Calculated properties

Compound & Symmetry & System & Functional & Remark & Result & measured \\
\hline
L12 LaSn3 & Pm-3m & +2.25% uniaxial strain along [001], other dimensions held & DFT (LDA) & - & lowest ω_opt(Γ) (< 0 if imaginary) 42.78 cm-1 & - \\
C15b Laves phase MgCu₄Sn & - & P = 4 GPa & RPBE+D3 & - & V/N 13.9 Å³/atom & - \\
ZnO & F-43m & - & MS2 & - & V/N 11.9 Å³/atom & ZnO (P63mc): volume = 11.90 Å³/atom (293 K, diffraction) \\
ZrHf₂S₄Se₂ & P3m1 & (0001) in-plane biaxial strain of +1%, no out-of-plane cell relaxation & DFT (LDA) & - & calculated E_g (direct) 1.129 eV & - \\
ordered W₀.₇₅Mo₀.₂₅S₃ & P4/mmm & - & DFT-PBE & - & V/N 25.5 Å³/atom & - \\
In₅N₂Sb₃ & I4̄m2 & - & LAK & - & mean density of states in a window of roughly ±0.2 eV centred on E_F 0.273 states/eV per atom & - \\
Bi₂Te₃ & - & atomically thin sheet, isotropic in-plane strain of -1% & PBE+D3(BJ) & without LO-TO splitting & highest-frequency Γ mode without LO–TO splitting 154 cm-1 & - \\
CdHgBr₂I₂ & P4̄m2 & (001) in-plane biaxial strain of +3%, no out-of-plane cell relaxation & PBE+D3(BJ) & - & lowest ω_opt(Γ) (< 0 if imaginary) 17.18 cm-1 & - \\
GeSSe & P3m1 & -0.8% biaxial strain in the (0001) plane & PBE+D3(BJ) & - & V/N 20.5 Å³/atom & - \\
GeF4 & I4/mmm & - & PBE+D3(BJ) & - & calculated band gap 3.85 eV & - \\
ordered Ta₀.₅Nb₀.₅Si & R3̄m & P = 20 GPa & DFT-PBEsol & - & mean density of states in a window of roughly ±0.2 eV centred on E_F 0.602 states/eV per atom & - \\
BaSrZrHfO6 & Pmmm & at 2.5 GPa & PBE0@PBE & - & calculated E_g (direct) 6.071 eV & - \\